[r²SCAN] KBr₃ (potassium tribromide) (space group R-3m): calculated band gap Eg = 2.27 eV
[HSE12s+SOC] La₂PtPd₂ (space group Immm), (001)-oriented surface, 12.1 Å film: calculated band gap Eg = 0.00 eV
[OFR2] InP (indium monophosphide) (space group P4₂/mnm): calculated band gap Eg = 0.83 eV; vs lab value: InP (cubic (-43m), F-43m): band gap 1.35 eV
[r²SCAN] ZrTi₃N₄ (space group I4/mmm), (100)-oriented surface, 8.6 Å film: calculated band gap Eg = 0.00 eV
[HSE] SrSnS₂ (space group P2₁/m): calculated band gap Eg = 0.88 eV
[HSE] BaAg2GaGe (space group P4/nmm), (100) surface, 6.8 Å film: calculated band gap Eg = 0.00 eV
[HSE06+D3] Sn₅S₆Se₄ (space group C2/m), two-dimensional crystal, 1 layer: calculated band gap Eg = 1.83 eV; vs lab value: bulk SnS1.2Se0.8 (alloy, P-3m1): optical gap 1.71 eV (300 K, piezoreflectance)
[GGA-PBEsol] CdHgZn₂TeSe₃ (space group Pm): calculated band gap Eg = 0.00 eV
[HISS] Sc₂ZnN (space group Cmcm), (001)-oriented surface, 4.4 Å film: calculated band gap Eg = 0.00 eV
[r2SCAN+SOC] Pd₈SbSe₂ (space group C2/m), (100)-oriented surface, 7.0 Å film: calculated band gap Eg = 0.00 eV
[BLYP] Sr₂Pb₄TeSe₅ (space group C2): calculated band gap Eg = 1.36 eV
[r²SCAN] Sc₂Co₃CuAu₃ (space group Cm): calculated band gap Eg = 0.00 eV